DFT results

NiCu2 (space group No. 139), -0.8% uniaxial strain along [110]; r2SCAN (remark: without LO-TO splitting); highest phonon wavenumber at q = 0 (without LO–TO splitting): 257 1/cm
Al2SbAs (space group P-4m2), 4 + 4 superlattice; PET-OMat-S (machine-learned potential); volume per atom: 26.7 Å3/atom
Li2PbBr4 (space group No. 12); PBEsol; me*: 0.42 m_0
TiAuZnAl (space group No. 47); MS2; volume per atom: 15.5 Å3/atom
Cs2SF4Cl2 (space group I4/m); r2SCAN; mean clamped-ion dielectric constant: 2.434; orientationally averaged refractive index in the long-wavelength limit: 1.560; birefringence n∥ − n⊥ relative to the optic axis: 0.209
ordered AgSn0.5Ge0.5As (space group No. 1); MACE-MPA-0 (machine-learned potential); bulk elastic modulus: 30 GPa
NbMnGa (space group No. 107); LDA (VWN) (remark: doubtful); magnetic moment per atom: 0.00 Bohr magnetons per atom
Ta6PtSn (space group No. 200); PBEsol (remark: without LO-TO splitting); highest phonon wavenumber at q = 0 (without LO–TO splitting): 209 1/cm
InGa2N3 (space group Imm2), at 7.5 GPa; TM; calculated direct gap Eg,dir: 0.829 eV
Ca2Cu (space group No. 139); TM; Fermi velocity averaged over the Fermi surface: 4.239 10⁵ m/s
Ca3MgCuAg (space group No. 139); r2SCAN+SOC; volume per atom: 26.2 Å3/atom
paramontroseite vanadium dioxide (space group No. 62), +1.8% shear strain between [001] and [100]; HISS; maximum site-projected spin moment: 0.875 μB; elastic strain energy: 0.544 meV per atom; τ_shear: 0.926 GPa
Sb2SnSe5 (space group P1), -0.8% biaxial strain in the (001) plane; HISS; calculated direct gap Eg,dir: 2.578 eV
indium monosulfide (space group No. 166); r2SCAN+rVV10; volume per atom: 26.4 Å3/atom; vs measured: InS (Pnnm): volume = 23.29 Å³/atom (diffraction)
Na2MgSnSe4 (space group No. 82), at 0.5 GPa; PBEsol; ε(0): 9.7
strontium scandate (space group No. 227); BLYP; formation enthalpy: -3.67 eV/atom